Calculated properties

* monoclinic As4 Pd1 Pt3 Sr4 [C2, monoclinic]: DFT-PBEsol DOS near EF (about ±0.4 eV) 0.412 states/eV per atom, G_Hill 36.18 GPa, VRH Young's modulus 95.00 GPa, highest Gamma-point phonon wavenumber of the calculated cell 223.1 cm^-1, ΔE_mix vs. I41md SrPtAs and I41md SrPdAs -1.439 meV atom⁻¹, Poisson's ratio (Voigt–Reuss–Hill average) 0.313
* scheelite-type LuVO4 [I41/a]: DD-r2SCANH calculated smallest direct gap 4.820 eV; vs measured: LuVO4 (I41/amd): optical gap 3.76 eV (at an unstated temperature, by optical absorption, on a single crystal)
* orthorhombic BiNbO4 (bismuth orthoniobate) [Cmc21, orthorhombic], +2% equibiaxial strain in (001): DFT-r2SCAN volume 14 Å3/atom; vs measured: unstrained BiNbO4 (P-1): volume 13.55 Å³/atom (diffraction)
* Mg2Rh [C2/c]: DFT-PBEsol volume 16 Å3/atom
* orthorhombic ordered Al0.8Ga0.2As [Imm2, orthorhombic]: DFT-r2SCAN crystal density 4.011 g/cm^3, mean nearest-neighbor separation 2.457 Å, unit-cell parameter a 4.017 Å, cell length b 20.07 Å, unit cell dimension c 5.672 Å, average distance from the Al site to its 4 nearest neighbors 2.458 Å
* trigonal Cl6 Cs1 In1 Pb1 [P312, trigonal]: DFT-HSE06 (remark: doubtful: two programs disagree under PBEsol) unit cell dimension c 7.541 Å
* tetragonal Ag1 Au1 Mg2 [P4/mmm, tetragonal]: mBEEF heat of formation -0.5 eV per atom
* Lu3Zn2Ga [P4/mmm]: PET-OMat-S (machine-learned potential) single-crystal elastic constant C44 53.99 GPa, Poisson's ratio (Voigt–Reuss–Hill average) 0.285, longitudinal sound speed in the polycrystalline material 3.389 km/s, aggregate shear-wave velocity VS 1.859 km/s, Debye temperature from elastic constants 222.6 K